DFT results

compound; symmetry; case; expt.; functional; remark; result
(011) Rh₂VZn surface; Pmmm; VZn termination above 2 Rh; -; DFT-r2SCAN; -; moment within spheres of topmost atoms (V) 1.43 μB
BiLuO₃; Pnma; bismuth-site tin (Sn_Bi); -; r²SCAN with HSE06 band edges; -; "transition level above valence band (+1/-1) 2.08 eV; transition level below conduction band (+1/-1) 1.88 eV"
ordered Cd₀.₂₅Zn₀.₇₅Se; P4̄m2; -; Cd0.25Zn0.75Se (alloy, F-43m): band gap 2.46 eV (film, 15 K, photoluminescence); r²SCAN+rVV10; -; theoretical least direct gap 1.54 eV
(101̄0) AgBaZn surface; P6̄m2; a half-occupied layer of Zn termination above Ba; -; DFT-r2SCAN; -; work function 2.94 eV
corundum Al₂O₃; -; nitrogen diffusing interstitially, triply negative; -; RPA+ on r²SCAN's orbitals; this method missed its lab check; migration barrier (in all three dimensions) 2.50 eV
Sr2GeF8; C2/m; (100) surface, ending in Sr over 3 F, from the bulk band edges; -; DFT-r2SCAN; -; ionization energy 6.80 eV
Cu₄S₁₆Zr₇; R3m; copper self-interstitial (Cuᵢ), growth conditions most conducive to defect formation; -; r²SCAN with HSE06 band edges; Its formation energy is below zero at every Fermi level, so either the crystal takes up this defect in bulk, or a competing phase that would limit it isn't listed; "formation energy with Fermi level at valence band top (charge +1) -1.35 eV; formation energy with Fermi level at valence band top (charge 0) -0.27 eV"
R-Nb₂O₅; -; niobium-site molybdenum (Mo_Nb); -; r²SCAN with HSE06 band edges; further charges may be stable; "zero phonon line (hole capture at charge 0) 2.80 eV; relaxation energy (hole capture at charge 0) 0.84 eV; mean phonon energy (hole capture at charge 0) 86 meV; lower bound on the Huang Rhys factor (hole capture at charge 0) 9.7; classical barrier to nonradiative capture (hole capture at charge 0) 1.16 eV; emission peak if radiative (hole capture at charge 0) 1.97 eV"
BaZn(CO3)F2; P63/m; N on O's site; -; r²SCAN with HSE06 band edges; further charges may be stable; "relaxation energy (electron capture at charge 0) 1.40 eV; mean phonon energy (electron capture at charge 0) 87 meV; lower bound on the Huang Rhys factor (electron capture at charge 0) 16.1; classical barrier to nonradiative capture (electron capture at charge 0) 1.53 eV; emission peak if radiative (electron capture at charge 0) 2.92 eV; emission width at 300 K (electron capture at charge 0) 0.85 eV"
(211) La₂O₇Zr₂ surface; Fd3̄m; a half-occupied layer of LaZr termination above 2 O, from the bulk band edges; -; DFT-HSE06; -; ionization energy 6.39 eV
(111) L12 Al₃Sc surface; -; Al3Sc termination above Al3Sc; -; DFT-r2SCAN; -; surface energy 1.35 J/m²
Fe10Si; C2/m; (112) surface, ending in Fe10Si over Fe10Si; -; DFT-r2SCAN; -; tensile surface stress averaged over directions 1.6 N/m
(011̄2) Ca₂O₆SbY surface; R3̄; CaO termination above CaO, from the bulk band edges; -; DFT-HSE06; -; electron affinity 0.03 eV
Y6GaAl2; Immm; (011) surface, ending in Ga over YAl; -; DFT-r2SCAN; -; work function 3.84 eV
CdSb2; I4122; (100) surface, ending in half a plane of Cd over Sb, from the bulk band edges; -; DFT-HSE06; -; ionization energy 4.71 eV
InGeTe2; R-3m; (10-11) surface, ending in half a plane of In over Te; -; r²SCAN+rVV10; -; tensile surface stress averaged over directions 0.4 N/m
perovskite SrTaO2N; I4/mcm; (110) surface, ending in Sr2O2 over O, from the bulk band edges; -; DFT-r2SCAN; -; ionization energy 2.10 eV
Sc₂Te₁.₁₂₅Se₁.₈₇₅; Fddd; random solid solution; -; r²SCAN+rVV10; -; "mixing energy 21.1 meV/atom; interaction parameter 0.150 eV per shared site; density 4.87 g/cm³; volume above Vegard's law 0.3 %"
Tl2IrI2Br4; C2/m; -; -; r²SCAN+rVV10; -; "layer spacing in the crystal 6.46 Å; shortest contact between layers 3.34 Å"
ZnTi(BO3)2; P21/c; Zn on Ti's site, in the growth that favours it most; -; r²SCAN with HSE06 band edges; further charges may be stable; "formation energy with Fermi level at valence band top (charge -1) 4.64 eV; formation energy with Fermi level at valence band top (charge -2) 6.34 eV"
NbNi3; Pmmn; (001) surface, ending in 2 Ni over Ni; -; DFT-r2SCAN; -; surface energy 2.35 J/m²
zircon-type HfO₄Si; -; vacancy–phosphorus defect pair (V_Si–P_Si); -; DFT-HSE06; P_Si–v_Si can rearrange into a lower defect; "metastable transition level above valence band (0/-1) 3.25 eV; metastable transition level below conduction band (0/-1) 3.99 eV; metastable transition level above valence band (-1/-2) 2.49 eV; metastable transition level below conduction band (-1/-2) 4.75 eV"
Sr3InP3; Pnma; (100) surface, ending in P over Sr; -; r²SCAN+rVV10; -; surface energy 0.61 J/m²
(100) AlCu₃ surface; P4/mmm; CuAl termination above 2 Cu; -; DFT-r2SCAN; -; work function 4.53 eV
(110) ordered Mg₀.₂₅Cd₀.₇₅O surface; P4̄3m; MgCdO₂ termination above O, from the bulk band edges; -; DFT-r2SCAN; -; electron affinity 5.04 eV
Ba(BF4)(PF6); P-62m; neutral F vacancy, site 3f at 0.41 0 0, F-rich; -; DFT-r2SCAN; -; "unrelaxed formation energy 5.32 eV; change of net moment 1 μB"
(201̄) ordered CuGaTe₀.₅S₁.₅ surface; C2; Cu termination above S, from the bulk band edges; -; DFT-HSE06; -; electron affinity 3.94 eV
AlSb; -; antimony-site oxygen (O_Sb); -; r²SCAN+rVV10 with HSE06 band edges; further charges may be stable; emission width at 300 K (electron capture at charge +1) 0.28 eV
Al₂MgO₄ spinel; Fd3̄m; oxygen monovacancy (V_O), growth conditions most conducive to defect formation; -; r²SCAN with HSE06 band edges; further charges may be stable; formation energy with Fermi level in mid gap 1.03 eV
C49 Si₂Zr; -; dilute Ba impurity; -; DFT-r2SCAN; "it replaces Zr; with a chemical potential of -1.97 eV for the replaced atom"; heat of solution from its element 2.86 eV
(201̄) C₂MoTi₂ surface; C2/m; Mo termination above Ti₂C₂; -; DFT-r2SCAN; -; surface energy 1.82 J/m²
(110) ordered Mg₀.₅Cd₀.₅GeP₂ surface; I4̄; P termination above MgGe and, on the other side, P termination above CdGe; -; DFT-r2SCAN; -; "mean surface energy 0.77 J/m²; empty surface states below conduction bottom 0.70 eV; mean tensile surface stress averaged over directions 0.8 N/m"